ordered In₀.₂₅Al₀.₇₅P₀.₅Sb₀.₅ (space group #115), at the lattice parameters of InGa₃P₂Sb₂ | evGW0@PBEsol | computed direct band gap: 1.762 eV
beta-SnWO₄ | DFT (PBEsol) | computed direct band gap: 3.645 eV [measured: band gap 2.6 eV (β, cubic)]
InTe (space group R-3m), -1.6% biaxial strain in the (0001) plane | PBE0 | computed direct band gap: 1.806 eV [measured: unstrained InTe (I4/mcm): band gap 0.22 eV (polycrystal, optical absorption)]
monoclinic NiP₂ (space group #15), under biaxial strain of +1.5% in the (010) plane | M06-SX (remark: doubtful: the k-points may have missed a band edge, or a crossing of bands) | computed direct band gap: 2.048 eV [measured: unstrained NiP2 (monoclinic, C2/c): band gap 0.5 eV (polycrystal, thermal gap extrapolated to 0 K, resistivity vs temperature)]
wurtzite MgSe, under biaxial strain of -0.75% in the (112̄0) plane | PBEsol+SOC | computed direct band gap: 2.418 eV [measured: unstrained MgSe (zinc blende, F-43m): band gap 4.05 eV (300 K)]
ordered Mg₀.₂Cd₀.₈Te (space group #119), under biaxial strain of -2% in the (001) plane | HSE06 hybrid DFT | computed direct band gap: 1.790 eV | E(ε) − E(0): 3.750 meV per atom | ⟨σ∥⟩ (tension positive): -0.872 GPa
Ga₂SiSe (space group #122), under biaxial strain of +0.5% in the (100) plane | HSE06 hybrid DFT | computed direct band gap: 1.782 eV
ordered Mg₀.₅Cd₀.₅Se (space group #160), -1.2% strain applied along the [0001] axis | HSE06 hybrid DFT | computed direct band gap: 2.316 eV | E(ε) − E(0): 1.081 meV per atom | uniaxial stress (+ tensile, − compressive): -0.741 GPa
AlIrHfCa (space group #216) | BEEF-vdW | computed direct band gap: 1.621 eV
SnRb₂Cl₄Br₂ (space group #139) | AM05 | computed direct band gap: 1.974 eV
GaPdHfLi (space group #216) | r2SCAN0 | computed direct band gap: 2.611 eV
ordered HgBeS₀.₅Se₁.₅ (space group #156), at the lattice parameters of Cd₂Be₂SSe₃ | GW (G₀W₀@HSE06) | computed direct band gap: 1.212 eV
Sn2SSe3 (space group C2) | DFT-LDA (remark: doubtful: it relaxed to a cell whose proportions differ from the given one's by over 8%) | computed direct band gap: 1.080 eV
ordered InGa₀.₅Al₀.₅Sb₀.₅As₂.₅ (space group #8) | HSE06 hybrid DFT | computed direct band gap: 1.028 eV
Be₂RbBO₃F₂ (space group #155), at the lattice parameters of KBe₂BO₃F₂ | DFT (PBEsol) | computed direct band gap: 6.399 eV [measured: unstrained Be2RbBO3F2 (R32): optical gap 7.75 eV (UV absorption edge)]
Li₉NS₃ (space group #221) | HSE06 hybrid DFT | computed direct band gap: 3.511 eV
Al₆InP₆As (space group #160) | revPBE0 | computed direct band gap: 3.582 eV | modulus of rigidity (Hill average): 47.37 GPa | isotropic Young's modulus in the Voigt–Reuss–Hill (VRH) scheme: 119.5 GPa | elastic modulus C11: 154.8 GPa | elastic modulus C12: 51.93 GPa | elastic modulus C13: 42.74 GPa
BaS₃ (space group #113) | r2SCAN+rVV10 | computed direct band gap: 1.751 eV [measured: BaS3 (P-421m): optical gap 2.6 eV (give or take 0.1, at room temperature, from a Tauc plot of transmittance, on a polycrystalline film)]
AlIn₅P₄As₂ (space group #156) | DFT (PBEsol) | computed direct band gap: 0.438 eV
YNaO₂ (space group #194) | DSH | computed direct band gap: 7.351 eV
2H-MoTe₂, +1% strain applied along the [0001] axis | r2SCAN+rVV10+SOC | computed direct band gap: 1.019 eV [measured: unstrained MoTe2 (P63/mmc): smallest direct gap 1.03 eV (room-temperature photoluminescence)]
ordered PbS₀.₄Se₀.₆ (space group #160) | TM | computed direct band gap: 1.313 eV
ordered CdBeS₁.₅Se₀.₅ (space group #38) | CAM-B3LYP | computed direct band gap: 5.262 eV
NaLi2VO4 (space group I-42m) | HSE06 hybrid DFT | computed direct band gap: 5.550 eV